Formula	Space group	System	Theory	Remark	Result	experimental value
Al4SbP3	P-43m	-	DFT-r2SCAN	-	cell volume per atom 23 Å³/atom	-
CuAu-ordered GaAlAs2	P-4m2	neutral As interstitial, 32-atom cell	DFT-PBE	-	maximum host-atom displacement 0.819 Å	-
YCuAs2	P4/nmm, #129	-	DFT-PBEsol	-	a-axis length 3.861 Å; c 9.722 Å	a = 3.888, c = 9.881 Å (293 K, diffraction)
Sc2InN3	P-3m1, #164	zinc replacing indium (Zn_In), under +3% of biaxial strain in the (0001) plane ({111} on the underlying cubic axes), 1 in 4	DFT-r2SCAN	doubtful	net magnetic moment of the simulation cell (spin only) 0.472 μ_B; highest spin magnetic moment among all atomic sites 0.048 μ_B	-
CsRbPt3S4	Fmm2, #42	-	DFT-PBE	-	cell volume per atom 28 Å³/atom	-
BaSiN2	Cmce	(001) surface, 3.8 Å film	DFT-PBEsol	-	γ_surf 1.3 J/m²	-
GaAl3O6	R3	Si substituting for Al (site 1 of 3), 1 in 12	SevenNet-0+D3(BJ) (machine-learned potential)	-	substitutional energy 2.2 eV	-
Ag	Fm-3m	(001) surface, 12.4 Å film	DFT (LDA)	-	electron work function 4.7 eV	work function 4.64 eV (fcc, single crystal, (001) face)
Li2CaSi (110) surface	P4/mmm, #123	5.0 Å film	PW91	doubtful: it includes the strain energy of another functional's geometry	γ_surf 0.4 J/m²	-
GeSi2O6	C2	neutral Ge vacancy, 36-atom cell, from the pure elements	DFT (LDA)	doubtful: it includes the strain energy of another functional's geometry	defect formation energy 13.1 eV	-
Zr2O2TeS	P21	-	MACE-MPA-0 (machine-learned potential)	-	E_f -2.3 eV per atom	-
BaEuSi4	P-3m1, #164	neutral interstitial hydrogen (H_i), 24-atom cell	DFT-r2SCAN	-	density of states within about 0.4 eV of the Fermi energy 0.542 states/eV per atom; spin polarization P close to the Fermi level 45.41 %; net magnetic moment of the simulation cell (spin only) 27.58 μ_B; highest spin magnetic moment among all atomic sites 6.737 μ_B	-
WMoN2	P6_3/mmc, #194	antimony replacing tungsten (Sb_W), 12.5% Sb	DFT-PBEsol	-	density of states within about 0.4 eV of the Fermi energy 0.410 states/eV per atom	-
Ti2AlC MAX phase (10-10) surface	-	8.0 Å film	DFT-PBE	-	mean nearest-neighbor separation 2.246 Å; z_max − z_min of the slab's atomic positions 6.894 Å; minimum nearest-neighbour distance 2.043 Å	-
InAlBr4	P-1, #2	-	rev-vdW-DF2	-	cell volume per atom 30 Å³/atom	-
tetragonal thallium indium diselenide (101) surface	-	10.4 Å film	DFT-PBEsol	-	γ_surf 0.5 J/m²	-
copper chromium disulfide (CuCrS2)	R3m, #160	neutral sulfur-on-copper antisite (S_Cu), 28-atom cell, from the pure elements	SevenNet-0 (machine-learned potential)	-	defect formation energy 1.7 eV	-
rock-salt barium sulfide	Fm-3m, #225	-	HSE06@PBE	-	calculated lowest direct band-gap energy E_dir 3.263 eV	smallest direct gap 3.94 eV (NaCl type, single crystal, 2 K, direct gap at X point)
C15 ZrW2	-	neutral tungsten vacancy (V_W), 24-atom cell, W-rich	MACE-MPA-0 (machine-learned potential)	-	defect formation energy 3.3 eV	-
molybdenum trioxide-II	-	-	r2SCAN+rVV10	-	cell volume per atom 12 Å³/atom	MoO3 (Pnma): volume 12.69 Å³/atom (diffraction)
MoCoSi	F-43m	neutral Si-on-Mo antisite, 24-atom cell	DFT-PBE	-	average nearest-neighbor outward relaxation at the defect site 0.011 Å; maximum host-atom displacement 0.018 Å	-
BaFe2Al9	P6/mmm, #191	-	revTPSS	-	density of states within about 0.4 eV of the Fermi energy 0.593 states/eV per atom	-
W3MoS5Se3	P3m1, #156	neutral selenium-on-tungsten antisite (Se_W) (site 2 of 3), 36-atom cell, from the pure elements	PBE+D3(BJ)	doubtful	defect formation energy 5.4 eV	-
PtPdTe2Se2	Pm, #6	2D form, 2 layers	PBE+D3(BJ)	-	cleavage energy 1.0 J/m²	-
wurtzite magnesium telluride (11-20) surface	-	11.5 Å film	DFT-PBE	-	ionisation energy 5.8 eV	-
Zr5SiSb3	P63/mcm	-	DFT (LDA)	-	density of states within about 0.4 eV of the Fermi energy 0.455 states/eV per atom	-
lithium niobite (LiNbO2)	-	(11-20) slab, 7.2 Å film	DFT-r2SCAN	-	ionisation energy 3.0 eV	-
Ba2PCl	R-3m	(11-20) surface, 6.9 Å film	DFT-PBEsol	-	ionisation energy 2.9 eV	-
Li2MnFeV2O8	C2/m	neutral O vacancy (next to 1 Li, 1 Mn and 1 V), 42-atom cell	DFT-r2SCAN	-	net magnetic moment of the simulation cell (spin only) 27 μ_B; highest spin magnetic moment among all atomic sites 3.946 μ_B	-
Ti2TaWSi4	Pmm2, #25	-	DFT-PBEsol	-	density of states within about 0.4 eV of the Fermi energy 0.474 states/eV per atom	-
lithium-intercalated graphite (LiC6)	-	(10-10) slab, 3.7 Å film	DFT-PBEsol	-	γ_surf 3.9 J/m²	-
L10 FePd	P4/mmm	(110) surface, 9.4 Å film	DFT-PBEsol	-	density of states within about 0.2 eV of the Fermi energy 0.884 states/eV per atom; spin polarization P close to the Fermi level -59.65 %; highest spin magnetic moment among all atomic sites 3.109 μ_B	-